Computed values

According to r2SCAN, orthorhombic CsMnOF<sub>3</sub> (Pbam) has a magnetic moment of 0.50 μB per atom. At the PET-OMat-S (machine-learned potential) level, monoclinic Sn<sub>2</sub>HfGeN<sub>4</sub> (Cm) (uniaxial strain ε = +2.25% along [100]) shows an energy relative to the unstrained cell of 3.303 meV/atom and a uniaxial stress, positive in tension of 2.929 GPa. According to MS2, tetragonal Tl<sub>2</sub>CdSnTe<sub>4</sub> (I-42m) (uniaxial strain ε = +0.75% along [110]) has a hole mass (harmonic mean over directions) of 0.447 m_e. At the PBE level, a 2D slab of Bi<sub>2</sub>SeTe<sub>2</sub> shows an ionization energy of 5.50 eV. According to PBEsol, grattarolaite (Fe<sub>3</sub>PO<sub>7</sub>) (R3m) has a largest spin moment on one atom of 4.204 μB. Experimentally, it has an ordered moment of 4.3 μB (rhombohedral, non-centrosymmetric, powder, for Fe). At the PBEsol level, rhombohedral HfSnO<sub>4</sub> (R-3m) (external pressure of 7.5 GPa) shows a change in volume of -2.929 %. According to PBE, tetragonal Hg<sub>2</sub>TeS (P-4m2) (constrained to the Cd<sub>2</sub>TeS lattice) has a mean distance to the nearest neighbour of 2.672 Å and a mean distance from the Hg site to its 4 nearest neighbours of 2.721 Å. According to PBEsol, tetragonal Ca<sub>3</sub>Cu<sub>2</sub>FeO<sub>6</sub> (P4/mmm) ((001)-plane biaxial strain: +1.5%) has a strain normal to the (001) plane of -0.632 %. At the PBEsol level, monoclinic PdNiSi<sub>2</sub> (P2<sub>1</sub>/m) shows a density of states within about 0.2 eV of the Fermi level of 0.326 states/eV per atom. At the PBE+U level, hexagonal Ni<sub>6</sub>GeO<sub>8</sub> (P6<sub>3</sub>mc) shows a lattice constant a of 7.022 Å and a lattice constant c of 11.25 Å. According to LDA, NaInS2 (R-3m) (+1% biaxial strain in the (0001) plane) has a calculated band gap of 1.73 eV. In experiments on unstrained NaInS2 (R-3m), the band gap is 2.3 eV. According to r2SCAN, δ′-niobium mononitride (P6<sub>3</sub>/mmc) has a density of states within about 0.2 eV of the Fermi level of 0.174 states/eV per atom and a mean Fermi velocity of 4.594 10⁵ m/s. At the GFN1-xTB (tight binding) level, rutile titania (+2.4% biaxial strain in (110), no Poisson relaxation) shows a calculated band gap of 1.46 eV. In the lab, unstrained TiO2 (rutile, P42/mnm) shows a band gap of 3.0 eV (direct). According to rigid-ion Morse (force field), trigonal GeSi<sub>3</sub>O<sub>8</sub> (P312) has an energy relative to the P3 order of -0.892 meV/atom. According to rSCAN, a 2D slab of BiSbTe<sub>3</sub> has an electron effective mass of 0.11 electron masses. At the PBE level, gallium(III) phosphide shows a mean electronic relative permittivity of 10.63, a long-wavelength refractive index (mean over directions) of 3.260 and a birefringence (extraordinary less ordinary index) of 0.000. In the lab, it shows an electronic permittivity of 9.11 and a refractive index of 3.31 (visible). According to PET-MAD-S 1.6 (machine-learned potential), orthorhombic MoNb<sub>4</sub>N<sub>5</sub> (Immm) (remark: without LO-TO splitting) has a highest zone-center phonon of 561 cm⁻¹. At the PET-OMAD-S+D3(BJ) (machine-learned potential) level, ZnCl2 (R-3m) shows a volume of 19.9 Å³ per atom. Measurements on ZnCl2 (P21/c) find a volume of 25.33 Å³/atom (diffraction). At the PBE+D3(BJ) level, InAlSe2 (Cm) (+2% uniaxial strain along [100]) shows a lattice constant a of 11.59 Å, a lattice constant b of 3.934 Å, a lattice constant c of 13.27 Å, a density of 5.281 g/cm³, a mean distance to the nearest neighbour of 2.581 Å and a shortest distance from In to its first shell of neighbours of 2.680 Å. According to PBEsol, Pd2CoNi (P-6m2) (remark: doubtful) has a magnetic moment of 0.81 μB per atom. At the PBE level, rhombohedral Rb<sub>3</sub>CuO<sub>2</sub> (R-3c) shows an electron effective mass of 0.66 electron masses. At the r2SCAN level, cubic CsAgMoS<sub>4</sub> (F-43m) shows a density of 2.512 g/cm³, a mean distance to the nearest neighbour of 2.546 Å, a lattice constant a of 10.71 Å and a mean distance from the Ag site to its 4 nearest neighbours of 2.460 Å. According to PBEsol, fergusonite LaNbO4 (C2/c) (-1% biaxial strain in the (010) plane) has an energy relative to the unstrained cell of 2.405 meV/atom and a mean in-plane stress, positive in tension of -2.760 GPa. According to MACE-MPA-0+D3(BJ) (machine-learned potential), monoclinic CdZnTe<sub>2</sub> (Cm) ((001)-plane biaxial strain: -1.5%) has an energy relative to the unstrained cell of 2.641 meV/atom and a mean in-plane stress, positive in tension of -0.900 GPa. According to PBEsol, monoclinic heptascandium decachloride (C2/m) (-1.5% biaxial strain in (001), no Poisson relaxation) has a mean distance to the nearest neighbour of 2.497 Å, a shortest distance from Sc to its first shell of neighbours of 2.417 Å and a longest distance from Sc to its first shell of neighbours of 2.656 Å. According to PBE, orthorhombic MgV<sub>2</sub>O<sub>4</sub> (Cmcm) has a formation energy of -2.34 eV per atom. At the PBEsol level, B1 lead(II) selenide ((111)-plane biaxial strain: +0.5%) (remark: doubtful: the gap is so narrow that the bands may be crossed or inverted) shows a calculated band gap of 0.12 eV. In experiments on unstrained PbSe (cubic, Fm-3m), the band gap is 0.27 eV (300 K). According to HSE06@PBE, orthorhombic CdZn<sub>3</sub>Se<sub>4</sub> (Amm2) has a calculated smallest direct gap of 2.030 eV. In experiments on CdZn3Se4 (alloy, F-43m), the band gap is 2.46 eV (film, 15 K, photoluminescence). At the EAM (force field) level, Fe2CoNi (P2/m) (-1% uniaxial strain along [010]) shows a volume of 11.4 Å³ per atom. According to HSE06@PBE, InGa3O6 (R3) (-1.2% uniaxial strain along [0001]) has a calculated smallest direct gap of 3.616 eV. In experiments on In0.5Ga1.5O3 (alloy, monoclinic beta-Ga2O3 type (dominant), C2/m), the band gap is 4.55 eV (film). At the PBEsol level, tetragonal Ir<sub>2</sub>GeSi<sub>2</sub> (I4/mmm) ((001)-plane biaxial strain: +1.5%) shows a lattice constant a of 4.137 Å, a lattice constant c of 9.385 Å, a density of 10.61 g/cm³, a mean distance to the nearest neighbour of 2.506 Å, a shortest distance from Ge to its first shell of neighbours of 3.128 Å and a longest distance from Ge to its first shell of neighbours of 3.146 Å. According to r2SCAN+rVV10, orthorhombic InGaAsBi (Pmm2) (remark: doubtful: it includes the strain energy of another functional's geometry) has a formation energy of -0.11 eV per atom.